{"compound": "Mo₃W", "space_group": "#65", "method": "EAM (force field)", "remark": "without LO-TO splitting", "highest-frequency Γ mode without LO–TO splitting [cm⁻¹]": 280}
{"compound": "Ga₄SbAs₃", "space_group": "#156", "method": "GFN1-xTB (tight binding)", "volume [Å^3/atom]": 25.3}
{"compound": "GeSb₂S₄", "system": "freestanding sheet", "method": "PBEsol", "remark": "doubtful", "VBM depth below vacuum [eV]": 5.03}
{"compound": "Al", "space_group": "#225", "system": "under an applied pressure of 16 GPa", "measured": "Al (Fm-3m) at ambient pressure: melting point = 933 K (99% purity)", "method": "r2SCAN", "average DOS within approximately ±0.2 eV of the Fermi level [states/eV per atom]": 0.300, "mean Fermi speed [10⁵ m/s]": 16.05, "melting temperature [K]": 2021}
{"compound": "HfMoN2", "space_group": "P-6m2", "method": "PBE", "volume [Å^3/atom]": 12.7}
{"compound": "α-Si₃N₄", "system": "(0001)-plane biaxial strain: -0.75%", "method": "LDA", "harmonic average of the effective mass of holes over crystal directions [m_e]": 1.457}
{"compound": "Fe2CoPt3Ni2", "space_group": "Pmm2", "method": "PBE", "volume [Å^3/atom]": 13.1}
{"compound": "NiCo₃Ru₃", "space_group": "#160", "system": "+3% axial strain in the [0001] direction", "method": "PBEsol", "strain averaged over the two transverse directions [%]": -0.512}
{"compound": "rock-salt AgF", "space_group": "#225", "measured": "volume = 14.89 Å³/atom (diffraction)", "method": "r2SCAN", "volume [Å^3/atom]": 14.9}
{"compound": "Bi₈AlGa₇", "space_group": "#115", "method": "PBEsol", "volumetric mass density [g/cm³]": 7.139, "avg. NN distance rNN [angstrom]": 2.743, "unit cell dimension a [angstrom]": 4.486, "lattice parameter c [angstrom]": 25.28, "mean bond length between the Bi site and its 4 nearest neighbours [angstrom]": 2.744}
{"compound": "InI", "space_group": "#63", "system": "+1.6% axial strain in the [010] direction", "measured": "unstrained InI (Cmcm): volume = 37.20 Å³/atom (diffraction)", "method": "PBEsol", "volume [Å^3/atom]": 35.0}
{"compound": "Ga₂Pd₂Sm", "space_group": "#139", "system": "(110)-plane biaxial strain: +1%", "method": "LDA (VWN)", "average DOS within approximately ±0.2 eV of the Fermi level [states/eV per atom]": 2.365, "spin polarisation near the Fermi level [%]": 79.11, "largest local magnetic moment (spin contribution) [Bohr magnetons]": 5.600}